Simulation summary

Task: estimate the PBE result for rhombohedral AgBiSe2 (R-3m, no. 166) (ε_[0001] = +3%, uniaxial).
Answer: lattice constant a 4.158 Å, unit cell dimension c 20.46 Å, D_calc 7.720 g/cc, average nearest-neighbor distance 2.924 Å, minimum first-shell coordination distance d_min of Ag 2.904 Å and maximum distance from Ag to its first-shell neighbors 2.904 Å
Measurements on unstrained AgBiSe2 (P-3m1) find a density of 7.95 g/cm³ (300 K, X-ray density). Measurements on unstrained AgBiSe2 (R-3m) find a = 4.165, c = 19.793 Å (diffraction).

Q: What does PBE give for MnP-type FeP (Pnma) (-2% biaxial strain in the (010) plane)?
A: The lattice constant a is 5.056 Å, the b-axis lattice constant is 3.110 Å, the unit cell dimension c is 5.656 Å, the D_calc is 6.486 g/cc, the average nearest-neighbor distance is 2.203 Å and the minimum first-shell coordination distance d_min of P is 2.203 Å.
In experiments on FeP (oP8, Pnma), a = 5.79 Å (on the paper's own axes). In experiments on unstrained FeP (MnP type, Pnma), the density is 6.07 g/cm³ (298 K).

Task: estimate the r2SCAN result for Ba2YInSe5 (Cmc2_1, no. 36) ((001) plane strained biaxially by +1.5%).
Answer: lattice constant a 4.353 Å, b-axis lattice constant 19.28 Å, unit cell dimension c 13.24 Å, D_calc 5.221 g/cc, average nearest-neighbor distance 2.817 Å and minimum first-shell coordination distance d_min of Se 2.529 Å
In the lab, Ba2YInSe5 (Cmc21) shows a = 4.252, b = 18.74, c = 13.271 Å (153 K, diffraction, on the paper's own axes).

Q: What does PBEsol give for Ba3Ti2O7 (Fmm2, no. 42) ((001) plane strained biaxially by +2%)?
A: The lattice constant a is 5.759 Å, the b-axis lattice constant is 21.51 Å, the unit cell dimension c is 5.600 Å, the D_calc is 5.935 g/cc, the average nearest-neighbor distance is 2.133 Å and the minimum first-shell coordination distance d_min of Ti is 1.908 Å.

Q: What does PBE give for NaLi2F3 (I4/mmm)?
A: The lattice constant a is 3.096 Å, the unit cell dimension c is 12.76 Å, the D_calc is 2.550 g/cc and the average nearest-neighbor distance is 2.011 Å.

Q: What does PBEsol give for wolframite-type FeWO4 (ε_[001] = +1%, uniaxial)?
A: The lattice constant a is 4.631 Å, the b-axis lattice constant is 5.642 Å, the unit cell dimension c is 4.979 Å, the D_calc is 7.753 g/cc, the average nearest-neighbor distance is 1.898 Å and the minimum first-shell coordination distance d_min of W is 1.825 Å.
In experiments on FeWO4 (P2/c), a = 4.742, b = 5.716, c = 4.971 Å (single crystal, 300 K, single-crystal XRD, on the paper's own axes). In experiments on unstrained FeWO4 (ferberite, P2/c), the density is 7.517 g/cm³ (298 K).

Task: estimate the PBEsol result for Co6Cu (R-3m, no. 166).
Answer: lattice constant a 2.455 Å, unit cell dimension c 42.37 Å, D_calc 9.393 g/cc, average nearest-neighbor distance 2.427 Å, minimum first-shell coordination distance d_min of Co 2.415 Å and maximum distance from Co to its first-shell neighbors 2.529 Å

Task: estimate the PBE result for TiSi3O8 (P3, no. 143).
Answer: lattice constant a 5.275 Å, unit cell dimension c 8.953 Å, D_calc 2.002 g/cc and average nearest-neighbor distance 1.640 Å

Task: estimate the PBE result for In2GaAlN4 (Cm) (+1% biaxial strain in the (001) plane).
Answer: lattice constant a 12.50 Å, b-axis lattice constant 3.394 Å, unit cell dimension c 5.849 Å, D_calc 5.816 g/cc, average nearest-neighbor distance 2.000 Å and minimum first-shell coordination distance d_min of Al 1.888 Å

Task: estimate the PBE+U result for LiBaV2F11 (I4/m).
Answer: lattice constant a 8.029 Å and unit cell dimension c 11.06 Å

Q: What does r2SCAN give for Ti2VMoN2 (Imm2, no. 44)?
A: The lattice constant a is 4.031 Å, the b-axis lattice constant is 4.253 Å, the unit cell dimension c is 8.345 Å, the D_calc is 6.282 g/cc, the average nearest-neighbor distance is 2.009 Å and the minimum first-shell coordination distance d_min of Ti is 2.016 Å.

Task: estimate the PBEsol result for TiMoN2 (P6_3/mmc, no. 194) (at 4 GPa).
Answer: lattice constant a 2.820 Å, unit cell dimension c 11.05 Å, D_calc 7.496 g/cc and average nearest-neighbor distance 2.127 Å